Compound	Symmetry	Case	experiment	Functional	Remark	Result
Ag1 Li1 Na1 Sb1	F-43m, #216	-	-	PBEsol+D3(BJ)	-	computed lowest direct band-gap energy E_dir 0.163 eV
As1 P1 Zr4	Imma, #74	-	-	DFT (r2SCAN)	-	density 6.783 g/cm3; mean nearest-neighbour distance 2.755 Å; lattice parameter a 5.492 Å; b lattice parameter 5.494 Å; cell parameter along the c axis 15.28 Å; average distance from As to its 9 nearest neighbors 2.838 Å
delafossite PdCoO2	R-3m, #166	-	plasma energy = 0.285 eV (along c, at room temperature, from a fit to reflectance spectra, on a single crystal), plasma energy = 4.09 eV (single crystal, in the basal plane, Drude fit to the optical conductivity)	DFT (r2SCAN)	-	density of electronic states g(E) within roughly 0.2 eV on either side of the Fermi level 0.127 states/eV per atom; intraband plasma frequency ω_p (isotropic average) 3.765 eV; basal-plane Drude plasma energy ħω_p 4.607 eV; direction-averaged ρλ 23.30 10⁻¹⁶ Ω m²; in-plane ρλ product 15.56 10⁻¹⁶ Ω m²
Au2 Ni1 Sc3	P4/mmm, #123	constrained to the Sc3NiZn2 lattice	-	DFT (r2SCAN)	-	density of electronic states g(E) within roughly 0.2 eV on either side of the Fermi level 0.658 states/eV per atom; intraband plasma frequency ω_p (isotropic average) 5.647 eV; basal-plane Drude plasma energy ħω_p 6.118 eV; c-axis Drude plasma frequency 4.561 eV; direction-averaged ρλ 9.499 10⁻¹⁶ Ω m²; in-plane ρλ product 8.595 10⁻¹⁶ Ω m²
Mg5 S4 Te1	I-4m2, #119	+2.25% (001) biaxial strain, out-of-plane dimension fixed	-	DFT (r2SCAN)	without LO-TO splitting	highest-frequency Γ mode without LO–TO splitting 369 cm-1
Ac2 Ca1 O4	I4/mmm, #139	-	-	N12	-	frequency of the lowest Γ-point optical mode (negative values denote imaginary frequencies) -117.3 cm-1
L12 HfPt3	Pm-3m, #221	-	-	vdW-DF-C09	-	density of electronic states g(E) within roughly 0.4 eV on either side of the Fermi level 0.185 states/eV per atom
Ge1 Mg2 Se6 Si1	R3, #146	-	-	DFT-PBEsol	-	elastic tensor component C33 97.58 GPa; elastic tensor component C44 22.58 GPa; Voigt-Reuss-Hill Poisson ratio ν_VRH 0.317; polycrystalline longitudinal sound velocity 4.557 km s⁻¹; v_t (polycrystal) 2.360 km s⁻¹; Debye temperature from elastic wave velocities 282.5 K
CdHg4Se5	I-4	-	-	DFT (r2SCAN)	-	frequency of the lowest Γ-point optical mode (negative values denote imaginary frequencies) 20.80 cm-1
Ge1 O4 Sn1	Cmmm, #65	under biaxial strain of -1.5% in the (001) plane	-	WC	-	computed band gap 1.17 eV
Nb3W	Pm-3n	+3.38% shear strain between [001] and [110]	-	PET-OMat-S (machine-learned potential)	-	strain energy E_s 2.985 meV/atom; τ 1.553 GPa
stibnite diantimony trisulfide	Pnma, #62	-	volume = 24.30 Å³/atom (diffraction)	PET-OMat-S+D3(BJ) (machine-learned potential)	-	mean atomic volume 23.4 A^3/atom
As1 Ga4 N1 P2	P-4m2, #115	-	-	CAM-B3LYP	-	computed lowest direct band-gap energy E_dir 3.702 eV
Ag3 Ni2 Rh1	P4/mmm, #123	-	-	DFT-PBEsol	-	elastic tensor component C13 143.4 GPa; elastic tensor component C33 199.7 GPa; elastic tensor component C44 83.16 GPa; largest on-site spin moment 0.511 Bohr magnetons; Voigt-Reuss-Hill Poisson ratio ν_VRH 0.348; polycrystalline longitudinal sound velocity 4.770 km s⁻¹
Pb4 S3 Se2 Zn1	R3m, #160	-	-	MACE-MPA-0 (machine-learned potential)	-	mean atomic volume 26.7 A^3/atom
SrMgTi2O6	Fm-3m	-	-	DFT-PBEsol	-	bulk elastic modulus 189 GPa
CaLa2SnO6	R3	on the lattice of PbLa2SnO6	-	DFT (r2SCAN)	-	frequency of the lowest Γ-point optical mode (negative values denote imaginary frequencies) 104.9 cm-1; orientationally averaged electronic relative permittivity ε_r,∞ 4.011; zero-frequency electronic refractive index (directional average) 2.003; extraordinary minus ordinary refractive index -0.044
SrRhSi	P4/nmm	-	-	hybrid DFT (HSE06)	-	elastic tensor component C33 27.41 GPa; elastic tensor component C44 21.83 GPa; Voigt-Reuss-Hill Poisson ratio ν_VRH 0.177; polycrystalline longitudinal sound velocity 4.103 km s⁻¹; v_t (polycrystal) 2.569 km s⁻¹; Debye temperature from elastic wave velocities 289.9 K
Ba1 Cu4 Sb4 Sr3	C2/m, #12	-	-	DFT-PBEsol	-	frequency of the lowest Γ-point optical mode (negative values denote imaginary frequencies) 61.71 cm-1
potassium aurate(III) (KAuO2)	Cmcm, #63	under biaxial strain of +1.5% in the (001) plane	-	DFT (LDA)	-	computed lowest direct band-gap energy E_dir 1.872 eV
Ag2 Au1	I4/mmm, #139	under biaxial strain of +2% in the (001) plane	-	HSEsol+SOC	-	mean atomic volume 16.9 A^3/atom
Ir1 Pt10 Rh1	I4/mmm, #139	under biaxial strain of +3% in the (001) plane	-	DFT (r2SCAN)	-	ε_zz (z normal to the (001) plane) -3.959 %
Hf1 S3 Sn1 Te1	P3m1, #156	-	-	r²SCAN+rVV10	-	lattice parameter a 3.743 Å; cell parameter along the c axis 12.42 Å; density 5.742 g/cm3; mean nearest-neighbour distance 2.629 Å
Co2 Mn1 Sn1	Fm-3m, #225	+3.38% shear, axes [110] and [001]	unstrained Co2 Mn1 Sn1 (Fm-3m): saturation moment per atom = 1.27 μB	DFT-PBEsol	-	magnetic moment 1.25 Bohr magnetons per atom